| Compound | Space group | Theory | Mean atomic volume [Å^3/atom] | observed |
|---|---|---|---|---|
| monoclinic TiSiO$_{4}$ | P2$_{1}$ | GGA-PBEsol | 20.5 | - |
| B1 ZnO | - | GGA-PBE | 10.2 | ZnO (P63mc): volume = 11.90 Å³/atom (293 K, diffraction) |
| orthorhombic GaAlAsP | I2$_{1}$2$_{1}$2$_{1}$ | r²SCAN | 21.6 | - |
| trigonal In$_{2}$NP | P3m1 | GGA-PBEsol | 20.1 | - |
| hexagonal NbSe$_{2}$ | P6$_{3}$/mmc | PBE+D3(BJ) | 20.6 | volume = 21.44 Å³/atom (diffraction) |
| thortveitite-type Mg$_{2}$As$_{2}$O$_{7}$ | - | GGA-PBEsol | 11.9 | volume = 11.77 Å³/atom (diffraction) |
| orthorhombic BaSrFe$_{4}$P$_{3}$Br$_{3}$ | Amm2 | GGA-PBEsol | 21.3 | - |
| orthorhombic Hf$_{4}$TaVNb$_{2}$N$_{8}$ | Fmm2 | r²SCAN | 10.9 | - |
| 2H-TaS$_{2}$ | P6$_{3}$/mmc | r2SCAN+D3(BJ) | 19.2 | volume = 19.18 Å³/atom (diffraction) |
| monoclinic Li$_{2}$GeSe$_{2}$S | Cc | PET-MAD-S 1.6 (machine-learned potential) | 22.4 | - |
| orthorhombic IrPtSi$_{2}$ | Pmn2$_{1}$ | GGA-PBEsol | 14.4 | - |
| orthorhombic V$_{3}$SnO$_{8}$ | Immm | AM05 | 10.4 | - |
| monoclinic Cd$_{3}$Ga$_{2}$GeO$_{8}$ | Cm | MACE-MPA-0 (machine-learned potential) | 12.6 | - |
| Ge3SiO8 | C2/m | rigid-ion Morse (force field) | 9.1 | - |
| rhombohedral ZnIn$_{2}$S$_{4}$ | - | r2SCAN+D4 | 22.8 | volume = 22.65 Å³/atom (diffraction) |
| rhombohedral CsCd$_{4}$P$_{3}$ | R$\bar{3}$m | r²SCAN | 26.3 | - |
| orthorhombic FeNiB | Fmmm | GGA-PBEsol | 8.6 | - |
| monoclinic Ta$_{3}$NbN$_{4}$O$_{4}$ | Cm | MACE-MPA-0 (machine-learned potential) | 13.9 | - |
| monoclinic Bi$_{2}$InSbTe$_{6}$ | Pm | PBE+D3(BJ) | 32.3 | - |
| rhombohedral InAlNSb | R3m | GGA-PBE | 22.3 | - |
| orthorhombic HfZr$_{2}$TiO$_{8}$ | C222 | WC | 13.5 | - |
| monoclinic Sb$_{4}$Se$_{3}$STe$_{2}$ | Pm | PET-OMat-S+D3(BJ) (machine-learned potential) | 27.6 | - |
| InSb2S4Cl | C2/m | r2SCAN+D3(BJ) | 24.2 | volume = 24.32 Å³/atom (293 K, diffraction) |
| tetragonal IrRh$_{2}$Sn | I4/mmm | GGA-PBEsol | 15.0 | - |
| orthorhombic Hf$_{2}$ZrNbO$_{8}$ | C222 | GGA-PBE | 14.1 | - |
| monoclinic Sn$_{4}$HfGe$_{3}$N$_{8}$ | Pm | PET-OMat-S (machine-learned potential) | 15.1 | - |
| BaCa3Zn2N4 | Amm2 | LDA | 16.8 | - |
| monoclinic GeSn$_{2}$N$_{4}$ | P2$_{1}$/m | GGA-PBEsol | 15.2 | - |
| AuCo3Sn4 | P2/m | GGA-PBEsol | 17.7 | - |
| orthorhombic Au$_{2}$Ag$_{7}$Sn$_{3}$ | Amm2 | GGA-PBE | 20.3 | - |
| monoclinic BaSrTi$_{2}$O$_{6}$ | Cm | GGA-PBEsol | 12.2 | - |
| cubic FePtNi$_{6}$ | Fm$\bar{3}$m | GGA-PBEsol | 11.2 | - |